Computed values

crystal & space group & case & functional & result & measured \\
\hline
Ag$_{3}$Hg$_{3}$Sn$_{2}$ & Pmm2 & - & r²SCAN & average DOS within approximately ±0.2 eV of the Fermi level 0.388 states/eV per atom & - \\
ordered W$_{0.5}$Mo$_{0.5}$ & C2/m & +1.5% uniaxial strain along [010], other dimensions held & GGA-PBEsol & average DOS within approximately ±0.2 eV of the Fermi level 0.545 states/eV per atom; strain energy 5.007 meV/atom; uniaxial stress σ (positive in tension) 7.005 GPa & - \\
β-FeB & Pnma & -1.6% biaxial strain in the (001) plane & BLYP & average DOS within approximately ±0.2 eV of the Fermi level 0.805 states/eV per atom; spin polarization near E$_{F}$ -76.40 %; largest atomic spin magnetic moment 1.156 μ_B & unstrained FeB (Pnma): ordered moment = 1.1 μB (for Fe, 4 K, magnetisation) \\
Pb4SiC3 & P3m1 & - & rev-vdW-DF2 & average DOS within approximately ±0.2 eV of the Fermi level 0.312 states/eV per atom & - \\
Heusler LiPd$_{2}$Ge & Fm$\bar{3}$m & - & r²SCAN & average DOS within approximately ±0.2 eV of the Fermi level 0.418 states/eV per atom; mean carrier speed at the Fermi energy 7.727 10⁵ m/s & - \\
MnFePtNi5 & Pmm2 & - & GGA-PBEsol & average DOS within approximately ±0.2 eV of the Fermi level 0.755 states/eV per atom; spin polarization near E$_{F}$ -26.46 %; largest atomic spin magnetic moment 3.252 μ_B & - \\
GaAl & R-3m & -3% biaxial strain in the (0001) plane, other dimensions held & PBE+D4 & average DOS within approximately ±0.2 eV of the Fermi level 0.372 states/eV per atom; mean carrier speed at the Fermi energy 14.38 10⁵ m/s & - \\
NbCrSi & P3m1 & - & GGA-PBEsol & average DOS within approximately ±0.2 eV of the Fermi level 0.889 states/eV per atom; mean carrier speed at the Fermi energy 3.234 10⁵ m/s; Drude ħω_p (rms average over x, y and z) 4.420 eV; basal-plane Drude plasma energy ħω_p 4.359 eV; ω$_{p}$ ∥ c 4.538 eV; ρ$_{0λ}$ averaged over transport directions 9.425 10⁻¹⁶ Ω m² & - \\
hcp Ag & P63/mmc & started as hcp & GGA-PBEsol & average DOS within approximately ±0.2 eV of the Fermi level 0.290 states/eV per atom; mean carrier speed at the Fermi energy 12.89 10⁵ m/s; arithmetic mean of the Voigt and Reuss shear moduli 35.43 GPa; Hill-averaged Young's modulus 96.53 GPa; energy relative to the face-centred cubic (fcc) structure 4.09 meV/atom; Poisson's ratio from the Hill-averaged bulk and shear moduli 0.362 & Ag (Fm-3m): Poisson's ratio = 0.366 (300 K); Ag (fcc, Fm-3m): shear modulus = 28 GPa, Young's modulus = 83 GPa \\
CuO & P4$_{2}$/mmc & +1.5% biaxial strain in the (001) plane & r²SCAN & average DOS within approximately ±0.2 eV of the Fermi level 0.542 states/eV per atom; mean carrier speed at the Fermi energy 3.034 10⁵ m/s & - \\
NbMoN$_{2}$ & P$\bar{6}$m2 & - & SCAN & average DOS within approximately ±0.2 eV of the Fermi level 0.391 states/eV per atom & - \\
CsHg$_{4}$As$_{3}$ & P4/mmm & on the lattice of CsCd4As3 & GGA-PBEsol & average DOS within approximately ±0.2 eV of the Fermi level 0.230 states/eV per atom & - \\
SnGeSi & P3m1 & -1% uniaxial strain along [11-20] & PBE+D3(BJ) & average DOS within approximately ±0.2 eV of the Fermi level 0.039 states/eV per atom; strain energy 0.748 meV/atom; uniaxial stress σ (positive in tension) -0.923 GPa & - \\
ordered PdGe$_{0.5}$Si$_{0.5}$ & P2$_{1}$/m & - & GGA-PBEsol & average DOS within approximately ±0.2 eV of the Fermi level 0.285 states/eV per atom & - \\
ZrV$_{2}$ & I4/mmm & on the lattice of ZrTa2 & GGA-PBEsol & average DOS within approximately ±0.2 eV of the Fermi level 1.400 states/eV per atom & - \\
cubic Laves phase Be$_{2}$Cu & - & at 9 GPa & GGA-PBE & average DOS within approximately ±0.2 eV of the Fermi level 0.156 states/eV per atom & - \\